Simulation summary

Task: estimate the r2SCAN meta-GGA result for NaTl-type LiCd.
Answer: average energy of a set of vacancies 0.81 eV

Q: What does the study of adsorption in HSE06+D4 (starting from r²SCAN's structures) give for the (001) surface of HfPt2Zn (Pmmn)?
A: The CO adsorption energy (HSE06+D4) is -1.20 eV.

Q: What does r²SCAN+rVV10 give for Ca2Rh (Fm-3m)?
A: The V/N is 26.7 Å3/atom.

Task: estimate the r²SCAN+rVV10 result for SnIr2O6 (P-31m).
Answer: formation energy per atom -1.12 eV per atom

Task: estimate the r2SCAN meta-GGA result for Co4Ir (I4/m).
Answer: largest local moment 2.04 μB, μ_0M 1.71 T, absolute value of the spin polarization at E_F 60 % and E(lowest non-FM order) − E(FM) 186 meV per magnetic atom

Q: What does r2SCAN meta-GGA give for the antiperovskite Nd3InN (211) surface?
A: The surface formation energy is 1.24 J/m².

Task: estimate the r2SCAN meta-GGA result for an isolated As solute atom in ZrAl4C4 (P-3m1).
Answer: E_sol(As_C) 0.01 eV, ΔH_sol(As on C site) at saturation 0.88 eV and volume change per As atom substituting for C 14.9 Å3

Task: estimate the r2SCAN meta-GGA result for Co2MnGe (P4/mmm).
Answer: largest local moment 3.17 μB, μ_0M 1.26 T, absolute value of the spin polarization at E_F 100 % and E(lowest non-FM order) − E(FM) 80 meV per magnetic atom
Experimentally, Co2MnGe (Fm-3m) has a saturation magnetisation of 1.307 T (bulk). Experimentally, Co2MnGe (Fm-3m) has an ordered moment of 3.25 μB (for Mn, XMCD).